## Ti2W3Sn in Cmmm
r2SCAN results
calculated band gap: 0.0 eV

## C7H3ClN2O2 in P-1
HSE06+D3(BJ) results
calculated band gap: 3.8 eV

## BeO in P42/mnm, -2% uniaxial strain along [100]
PBEsol results
calculated band gap: 7.2 eV
measured: unstrained BeO (wurtzite, P63mc): band gap 10.6 eV

## FePdPt2Ni4 in P-4m2
PBEsol results
calculated band gap: 0.0 eV

## HfTiAg10 in I4/mmm, uniaxially strained by +1% along [001]
HSE06 results
calculated band gap: 0.0 eV

## ZnWN2 in P63mc
PBEsol results
calculated band gap: 0.0 eV

## In5PAs4 in Imm2, (100)-plane biaxial strain: +2.25%, cell clamped out of plane
PBEsol0 results
remark: doubtful: the k-mesh, or the interpolation on it, may be too coarse
calculated band gap: 0.7 eV

## NaInSe2 in I-42d
SCAN0 results
calculated band gap: 3.2 eV

## TaW6Co in P4/mmm, in the TaW6Mo lattice
optB88-vdW+SOC results
calculated band gap: 0.0 eV

## lithium orthotantalate in Pmn21, at 7.5 GPa
LDA results
calculated band gap: 3.8 eV
measured: Li3TaO4 (alloy, Fm-3m) at ambient pressure: band gap 4.65 eV

## titanium orthosilicate in Cmmm
vdW-DF3-opt1 results
calculated band gap: 1.2 eV

## BaCaHgP2 in P1, P1-type order, 50% pairs of dissimilar atoms
HSE06 results
calculated band gap: 1.1 eV

## KCdN3O6 in R3
BEEF-vdW results
calculated band gap: 2.4 eV

## Sn4CdS4Te in I4/m, in the Pb4CdS4Te lattice
SG4 results
calculated band gap: 0.0 eV

## CdI2-type magnesium iodide in P-3m1
GW (G0W0@LDA) results
calculated band gap: 5.2 eV

## Si2HCl5 in P21/c, uniaxially strained by +2.4% along [001]
rVV10 results
calculated band gap: 4.6 eV